Simulation summary

| formula | symmetry | case | functional | remark | E_vac − EF [eV] | lab value |
|---|---|---|---|---|---|---|
| MgGaN (100) surface | P4/nmm, #129 | film thickness 6.3 Å | DFT (PBE) | - | 3.61 | - |
| VOCl | Pmmn | sheet, 1 layer | DFT-LDA | - | 5.25 | - |
| natroxalate (NaCO2) | - | (001)-oriented surface, film thickness 20.8 Å | DFT (PBEsol) | doubtful | 4.44 | - |
| CoNiSi4 (100) surface | C2/m, #12 | film thickness 6.2 Å | r2SCAN meta-GGA | - | 5.16 | - |
| B1 HfC (001) surface | - | film thickness 11.6 Å | WC | - | 4.27 | HfC (Fm-3m): work function 3.4 eV |
| CoFe | Imma | (001) surface, 8.1 Å film | DFT (PBE) | - | 4.87 | - |
| ZrTi2C3 (10-10) surface | P-3m1, #164 | film thickness 5.5 Å | DFT (PBE) | - | 4.13 | - |
| W2Mo5 (001) surface | C2/m, #12 | film thickness 10.3 Å | DFT (PBE) | - | 3.95 | - |
| orthorhombic PtSi (001) surface | - | film thickness 9.0 Å | DFT (PBEsol) | - | 4.79 | PtSi (Pnma): work function 5.4 eV (approximate mid-value of reported values) |
| PbO-type FeTe | - | two-dimensional crystal, 2L | PBE+D3(BJ) | - | 4.32 | FeTe (P4/nmm): work function 4.43 eV (film, 10 layers, (001) face, UPS) |
| VReSi4 (100) surface | C2/m, #12 | film thickness 3.9 Å | DFT (PBEsol) | - | 4.55 | - |
| TiCrP (10-10) surface | P-62m, #189 | film thickness 11.0 Å | DFT (PBEsol) | doubtful | 4.11 | - |
| ZrSiS (100) surface | P4/nmm, #129 | film thickness 16.0 Å | r2SCAN meta-GGA | - | 4.61 | - |
| C40 NbSi2 (0001) surface | - | film thickness 8.8 Å | DFT-LDA | - | 4.23 | NbSi2 (P6222): work function 4.34 eV |
| RuNiAl2 (110) surface | P4/mmm, #123 | film thickness 10.5 Å | r2SCAN meta-GGA | - | 4.86 | - |
| PtNi3 (100) surface | C2/m, #12 | film thickness 4.2 Å | DFT (PBE) | - | 5.21 | - |
| SnC (001) surface | Fm-3m, #225 | film thickness 9.5 Å | PBE+SOC | - | 4.11 | - |
| tetragonal Heusler FeRh2Sb (100) surface | - | film thickness 4.0 Å | DFT (PBE) | - | 4.51 | - |
| B1 HfN (001) surface | - | film thickness 9.0 Å | r2SCAN meta-GGA | - | 2.13 | HfN (Fm-3m): work function 3.7 eV |
| Hf2ZrSe6 | - | tantalum on the hafnium site (TaHf) in a sheet, x_Ta = 16.7% | DFT (PBEsol) | - | 5.21 | - |
| PtIn2 | - | thin (111)-oriented layer, thickness of about 15 Å, with substitution of the outermost In by Sn | DFT (PBEsol) | - | 4.36 | - |
| IrPd2NiGe2 | P21/m | (010) surface, 7.5 Å film | r2SCAN meta-GGA | - | 4.85 | - |
| Ta2VC3 | Immm | (010) surface, 4.4 Å film | DFT (PBEsol) | - | 3.59 | - |
| NiAs-type SnCu | P63/mmc | (10-10) surface, 10.7 Å film | DFT (PBEsol) | - | 4.39 | - |